{"compound": "Ti2TaAlC2", "space_group": "P6_3/mmc, no. 194", "system": "-1.2% biaxial strain in the (0001) plane", "method": "PET-OMat-S (machine-learned potential)", "strain energy [meV atom⁻¹]": 4.651, "average in-plane stress (σ_xx + σ_yy)/2 (tensile > 0) [GPa]": -4.844}
{"compound": "Au3AgIn", "space_group": "P3m1, no. 156", "method": "PET-OMat-S (machine-learned potential)", "heat of formation [eV/atom]": -0.08}
{"compound": "FeCo3PdNi3", "space_group": "P-4m2, no. 115", "system": "+2.4% uniaxial strain along [001]", "method": "SevenNet-0 (machine-learned potential)", "volume [Å³/atom]": 11.5}
{"compound": "Hg2Cd3S4Se", "space_group": "R3m, no. 160", "method": "DFT-PBEsol", "computed band gap [eV]": 0.00}
{"compound": "trigonal Te", "space_group": "P3121", "system": "+0.75% uniaxial strain along [11-20]", "method": "PBE+D3(BJ)", "average transverse strain [%]": -0.209}
{"compound": "InGaP2", "space_group": "R-3m, no. 166", "method": "PET-OMAD-S (machine-learned potential)", "heat of formation [eV/atom]": -0.04}
{"compound": "T′-phase Pr2CuO4", "system": "at 5 GPa", "method": "DFT-PBE", "volume [Å³/atom]": 13.0, "measured": "Pr2CuO4 (I4/mmm) at ambient pressure: volume 13.69 Å³/atom (diffraction)"}
{"compound": "InAlPAs", "space_group": "Pmm2, no. 25", "method": "DFT-PBE", "computed minimum direct band gap [eV]": 0.885}
{"compound": "ZnTiNiO4", "space_group": "Imma, no. 74", "method": "DFT-PBEsol", "harmonic mean of the directional hole effective masses [m₀]": 1.388, "largest atomic spin magnetic moment [μ_B]": 1.519}
{"compound": "K3NaFeCl6", "space_group": "R-3m, no. 166", "method": "DFT (LDA)", "remark": "doubtful: it includes the strain energy of another functional's geometry", "heat of formation [eV/atom]": -1.68}
{"compound": "Ti3TaNb4Ru8", "space_group": "P4mm, no. 99", "system": "at 16 GPa", "method": "PBE+SOC", "electronic density of states near the Fermi level (within about 0.4 eV) [states/eV per atom]": 0.740}
{"compound": "SnSi2Ge3", "space_group": "P3m1", "method": "DFT-PBEsol", "volume [Å³/atom]": 23.7}